Formula & Symmetry & System & Method & Result & expt. \\
\hline
CdHg2Zn2Se5 & Imm2 & - & DFT (PBEsol) & shear modulus (Hill average) 18.68 GPa; Young's modulus (Hill average) 50.46 GPa; Poisson's ratio (Hill average) 0.351; longitudinal speed of sound in a polycrystal 3.497 km/s; transverse speed of sound in a polycrystal 1.676 km/s; elastic Debye temperature 189.5 K & - \\
RbMgH₂F & P4/mmm & - & PET-MAD-S 1.6 (machine-learned potential) & shear modulus (Hill average) 39.00 GPa; Young's modulus (Hill average) 90.70 GPa; elastic constant C11 73.02 GPa; elastic constant C12 25.65 GPa; elastic constant C13 25.07 GPa; elastic constant C33 112.8 GPa & - \\
magnesite (MgCO3) & R-3c & at 10 GPa & DFT (PBEsol) & shear modulus (Hill average) 81.82 GPa; Young's modulus (Hill average) 209.7 GPa; elastic constant C11 332.0 GPa; elastic constant C12 112.2 GPa; elastic constant C13 100.3 GPa & MgCO3 (R-3c) at ambient pressure: C11 259 GPa (ultrasonic); MgCO3 (magnesite, R-3c) at ambient pressure: shear modulus 68 GPa (single crystal, 298 K, isotropic average), Young's modulus 169.7 GPa, C12 75.6 GPa (298 K), C13 58.8 GPa (298 K) \\
fluorite-type mercuric fluoride & - & - & r2SCAN meta-GGA & shear modulus (Hill average) 19.99 GPa; Young's modulus (Hill average) 56.46 GPa; elastic constant C11 158.4 GPa; elastic constant C12 80.81 GPa; elastic constant C44 12.40 GPa; highest zone-centre vibration of the computed cell 375.0 cm⁻¹ & - \\
Zn₂InSb₂ & P3̄m1 & - & DFT (PBEsol) & shear modulus (Hill average) 10.07 GPa; Young's modulus (Hill average) 28.28 GPa; Poisson's ratio (Hill average) 0.404 & - \\
Li₃H₂F & P3̄m1 & - & PET-MAD-S 1.6 (machine-learned potential) & shear modulus (Hill average) 45.54 GPa; Young's modulus (Hill average) 103.3 GPa; elastic constant C11 114.1 GPa; elastic constant C12 17.39 GPa; elastic constant C13 9.25 GPa; elastic constant C33 122.8 GPa & - \\
CdSnAs2 & P-4m2 & - & r2SCAN meta-GGA & shear modulus (Hill average) 24.95 GPa; Young's modulus (Hill average) 65.10 GPa; elastic constant C11 92.98 GPa; elastic constant C12 27.69 GPa; elastic constant C13 44.49 GPa; elastic constant C33 80.48 GPa & CdSnAs2 (I-42d): Young's modulus 75.3 GPa \\
ordered GaI₀.₅Br₀.₅ & C2/m & - & rVV10 & shear modulus (Hill average) 7.43 GPa; Young's modulus (Hill average) 19.39 GPa; Poisson's ratio (Hill average) 0.304 & - \\
ordered Hf₀.₂₅Zr₀.₅Ti₀.₂₅N & Pmm2 & - & SevenNet-l3i5 (machine-learned potential) & shear modulus (Hill average) 133.5 GPa; Young's modulus (Hill average) 343.3 GPa; Poisson's ratio (Hill average) 0.286; longitudinal speed of sound in a polycrystal 7.282 km/s; transverse speed of sound in a polycrystal 3.986 km/s; elastic Debye temperature 586.5 K & - \\
Al6Pb5 & R-3c & - & DFT (PBEsol) & shear modulus (Hill average) 16.33 GPa; Young's modulus (Hill average) 43.36 GPa; elastic constant C11 59.85 GPa; elastic constant C12 28.51 GPa; elastic constant C13 30.09 GPa; elastic constant C33 84.74 GPa & - \\
In4BP2Sb3 & R3m & - & DFT (PBEsol) & shear modulus (Hill average) 24.65 GPa; Young's modulus (Hill average) 64.21 GPa; elastic constant C11 84.48 GPa; elastic constant C12 36.77 GPa; elastic constant C13 33.02 GPa; elastic constant C33 117.5 GPa & - \\
Rh₂PdAl₃ & P4/mmm & - & PET-OMAD-S (machine-learned potential) & shear modulus (Hill average) 69.18 GPa; Young's modulus (Hill average) 183.6 GPa; elastic constant C11 282.2 GPa; elastic constant C12 108.3 GPa; elastic constant C13 158.6 GPa; elastic constant C33 189.0 GPa & - \\
Co3Pt6CuNi2 & C2/m & - & EAM (force field) & shear modulus (Hill average) 60.96 GPa; Young's modulus (Hill average) 167.3 GPa; highest zone-centre vibration of the computed cell 251.6 cm⁻¹; energy of mixing from CoPt2Cu and CoPt2Ni in the R-3m structure 1.063 meV/atom; Poisson's ratio (Hill average) 0.372; longitudinal speed of sound in a polycrystal 4.260 km/s & - \\
Zr₂Cu₄ZnAl & P3̄m1 & - & PET-OMat-S (machine-learned potential) & shear modulus (Hill average) 56.20 GPa; Young's modulus (Hill average) 146.3 GPa; elastic constant C11 198.1 GPa; elastic constant C12 94.07 GPa; elastic constant C13 76.24 GPa; elastic constant C33 214.7 GPa & - \\
ordered Ga₀.₂Al₀.₈N & Imm2 & - & SG4 & shear modulus (Hill average) 114.7 GPa; Young's modulus (Hill average) 289.2 GPa; Poisson's ratio (Hill average) 0.261; Vickers hardness (empirical estimate) 17.32 GPa; longitudinal speed of sound in a polycrystal 9.550 km/s & - \\
ordered Hf₀.₇₅Ti₀.₂₅RhSb & P4̄3m & - & PET-OMat-S (machine-learned potential) & shear modulus (Hill average) 59.14 GPa; Young's modulus (Hill average) 154.5 GPa; elastic constant C11 208.2 GPa; elastic constant C12 94.92 GPa; elastic constant C44 60.89 GPa; Poisson's ratio (Hill average) 0.306 & - \\